First-principles data

According to r²SCAN+rVV10, a gallium-for-germanium substitution (site 1 of 8) in Ge₈SSe₆Te [Pm] (1 out of 16) has an a of 8.841 Å, a lattice constant b of 3.841 Å, a c-axis lattice parameter of 11.18 Å, a ⟨dNN⟩ (dopant site, 3-fold coordination) of 2.654 Å and a ΔV_atom/V_atom of -0.832 %. At the r2SCAN level, YPd2Sn [Fm-3m] shows a mean atomic volume of 19.2 Å³/atom. Measurements on it find a volume of 18.96 Å³/atom (diffraction). At the HSE12s level, the (111) surface plane of sodium palladium hydride Na₂PdH₆ [Fm3̄m] (12.5 Å slab) shows a calculated lowest direct band-gap energy E_dir of 4.273 eV. At the HSE06 level, a lead-for-gallium substitution (next to 3 Cu and 3 Ni) in intermetallic Zr₂Ni₃CuGa₂ [P3m1] (1 out of 8) (remark: doubtful: it includes the strain energy of another functional's geometry) shows a substitution energy E_sub of 1.27 eV.